Calculated properties

Crystal	Space group	Case	Method	Remark	Result	experiment
lanthanum vanadate (LaVO4)	I41/a, no. 88	-	DFT-r2SCAN	-	mean onsite force constant of the lanthanum atoms 164 N/m; mean onsite force constant of the vanadium atoms 750 N/m; mean onsite force constant of the oxygen atoms 216 N/m	-
Cs3B6H12S4Br	P63mc, no. 186	-	DFT-r2SCAN	-	static k value 6	-
orthorhombic antiperovskite Ca3GeO	Pnma, no. 62	300 K	DFT-r2SCAN	-	κL along a 2.9 W/(m·K); lattice contribution to the b-axis thermal conductivity 2.6 W/(m·K); c-axis phonon thermal conductivity kph 2.9 W/(m·K)	-
OsSbTe	P21/c, no. 14	-	DFT-r2SCAN	-	specific heat cv at 298 K 0.162 J g⁻¹ K⁻¹	-
chalcopyrite LiGaTe2	I-42d	-	DFT-r2SCAN	-	ordinary refractive index 2.547; nc 2.648	-
SrMnIrO6	P312, no. 149	600 K	r2SCAN+U	-	κL along a 4.1 W/(m·K); lattice contribution to the b-axis thermal conductivity 4.1 W/(m·K); c-axis phonon thermal conductivity kph 2.1 W/(m·K)	-
Pb2As2O5	P21/c, no. 14	-	DFT-r2SCAN	-	max. phonon frequency 762 1/cm; maximum ωLO(Γ) 762 1/cm; phonon band center 285 1/cm; ΘD from the first moment of the phonon DOS 547 K; largest frequency gap in the phonon band structure 45 1/cm; zero-point energy 53.0 meV/atom	-
Ba3LaRuIrO9	P63mc, no. 186	-	DFT-r2SCAN	has imaginary modes; may be too low, without LO-TO splitting	max. phonon frequency 775 1/cm	-
MnSn2F6	C2/c, no. 15	-	r2SCAN+U+rVV10	-	nearest-neighbour bond length d(Mn–F) 2.04 Å; nearest-neighbour bond length d(Sn–F) 2.05 Å	-
Zr2TiPd4As4	Pm, no. 6	valence-band holes	HSE06 with spin–orbit coupling	-	thermopower at 600 K for a doping level of 1e+18 cm⁻³ -3 uV/K; thermopower at 600 K for a doping level of 1e+19 cm⁻³ -3 uV/K; thermopower at 600 K for a doping level of 1e+20 cm⁻³ -1 uV/K; thermopower at 600 K for a doping level of 1e+21 cm⁻³ 26 uV/K	-
PtP2O6F2	P-3, no. 147	600 K	r2SCAN+rVV10	-	frequency at 50% cumulative lattice thermal conductivity 48 1/cm; frequency at 90% cumulative lattice thermal conductivity 126 1/cm	-
BiCr2TiO8	Cmmm	-	r2SCAN+U	has imaginary modes; without LO-TO splitting	maximum zone-center phonon frequency (no LO-TO splitting) 747 1/cm	-
Ca4TaN4	P-1, no. 2	-	DFT-r2SCAN	-	vibrational Helmholtz free energy at 50 K 57 meV/atom; vibrational Helmholtz free energy at 100 K 55 meV/atom; vibrational Helmholtz free energy at 200 K 45 meV/atom; vibrational Helmholtz free energy at 298 K 26 meV/atom; vibrational Helmholtz free energy at 600 K -69 meV/atom; vibrational Helmholtz free energy at 1000 K -252 meV/atom	-
CaAgScS3	P21/m, no. 11	-	DFT-r2SCAN	-	mean polar LO phonon energy 34 meV	-
K2Pb2O3	I213, no. 199	-	DFT-r2SCAN	-	V/N 22 A^3/atom	volume = 21.31 Å³/atom (diffraction)
Sr2ErRuO6 double perovskite	-	600 K	DFT-r2SCAN	-	third-order anharmonic force in classically sampled thermal configurations as a percent of the harmonic force 21; four-phonon scattering as a percentage of all scattering of heat-carrying phonons 17; wave-like tunneling share of κL in percent 29	-